Simulation summary

compound  symmetry  case  theory  remark  V/N [Å³ per atom]  experiment
TiSi  Cmmm  +1.5% biaxial strain in the (001) plane  DFT-LDA  -  14.0  -
CoNi2Si6  Immm, no. 71  +0.75% biaxial strain in the (001) plane  CHGNet 0.3.0 (machine-learned potential)  -  13.2  -
Ru5Rh  Pmm2, no. 25  +4.5% uniaxial strain along [100]  GGA-PBE  -  14.1  -
Mn2FeCo  Pmm2, no. 25  -2% uniaxial strain along [001]  GGA-PBEsol  doubtful  9.9  -
CsCl-type RuAl  -  -  PET-OMat-S (machine-learned potential)  -  13.6  volume = 13.39 Å³/atom (diffraction)
Ag3Cu2NiSn2  Pmm2, no. 25  -  DFT-LDA  -  15.5  -
Sc3InN4  Pm-3m  at 15 GPa  MACE-MPA-0 (machine-learned potential)  -  11.1  -
zabuyelite (Li2CO3)  -  -0.75% biaxial strain in the (100) plane  PET-OMat-S (machine-learned potential)  -  10.0  unstrained Li2CO3 (C2/c): volume = 9.88 Å³/atom (diffraction)
AgSbNb2O7  I-4m2, no. 119  at 2.5 GPa  PET-MAD-S 1.6+D3(BJ) (machine-learned potential)  -  13.9  -
L12 Pt3Ni  Pm-3m  -0.5% biaxial strain in the (001) plane  SevenNet-l3i5 (machine-learned potential)  -  14.5  -
MgCo6Ge6  P6/mmm, no. 191  -  GGA-PBEsol  -  13.0  volume = 13.27 Å³/atom (diffraction)
Sn3GeO4  Cm  -  DFT-LDA  -  16.0  -
MoRuN2  P3m1, no. 156  at 15 GPa  r²SCAN  -  9.7  -
KCdSb  P4/nmm, no. 129  -  PET-OMAD-S (machine-learned potential)  -  31.0  -
Cu3PSe4  Pmn21, no. 31  +0.5% biaxial strain in the (100) plane  PET-OMAD-S (machine-learned potential)  -  20.0  unstrained Cu3PSe4 (Pmn21): volume = 20.39 Å³/atom (diffraction)
ordered AlSb0.75P0.25  P-43m, no. 215  -1% biaxial strain in the (001) plane  GGA-PBEsol  -  26.6  -
Sc2SnO5  Cmcm, no. 63  -  SevenNet-0 (machine-learned potential)  -  13.8  -
WRu  P4/mmm, no. 123  -  GGA-PBE  -  15.0  -
bcc Ta  -  -  GGA-PBEsol  -  17.7  volume = 18.01 Å³/atom (diffraction)
AgNbO3  Cmcm, no. 63  +1% uniaxial strain along [001]  GGA-PBEsol  -  11.9  unstrained AgNbO3 (Pbcm): volume = 12.15 Å³/atom (292 K, diffraction)
WMoN2  P3m1  -4.5% biaxial strain in the (0001) plane  PET-MAD-S 1.6 (machine-learned potential)  -  11.3  -
La2Au4AgGa  R-3m, no. 166  -  MACE-MPA-0 (machine-learned potential)  -  23.0  -
zinc-blende AlN  -  -2% biaxial strain in the (111) plane  MACE-MPA-0+D3(BJ) (machine-learned potential)  -  10.2  unstrained AlN (P63mc): volume = 10.43 Å³/atom (diffraction)
tetragonal spinel ZnV2O4  -  -  GGA-PBE  -  10.7  ZnV2O4 (Fd-3m): volume = 10.62 Å³/atom (diffraction)
ordered Ti0.5Zr0.5N  P-6m2, no. 187  -  GGA-PBEsol  -  10.6  -
InHgAsS3  Cc  -  GGA-PBE  -  26.6  -
Zr2N2O  P21/m, no. 11  -  PET-MAD-S 1.6 (machine-learned potential)  -  12.8  -
ZrCd3  Pm-3m, no. 221  -  r²SCAN  -  21.0  ZrCd3 (P4/mmm): volume = 20.99 Å³/atom (diffraction)
O3-NaScO2  R-3m, no. 166  +1.5% biaxial strain in the (0001) plane  PET-OMat-S (machine-learned potential)  -  12.3  unstrained NaScO2 (R-3m): volume = 11.77 Å³/atom (diffraction)
Pb2BiNbO6  Amm2, no. 38  -1% uniaxial strain along [001]  GGA-PBE  -  18.0  -
Sc3BSn  Pm-3m  -2% uniaxial strain along [111]  GGA-PBE  -  20.0  unstrained Sc3BSn (Pm-3m): volume = 19.10 Å³/atom (diffraction)
ordered In0.5Al0.5P0.5As0.5  Pmm2, no. 25  -  GGA-PBEsol  -  24.0  -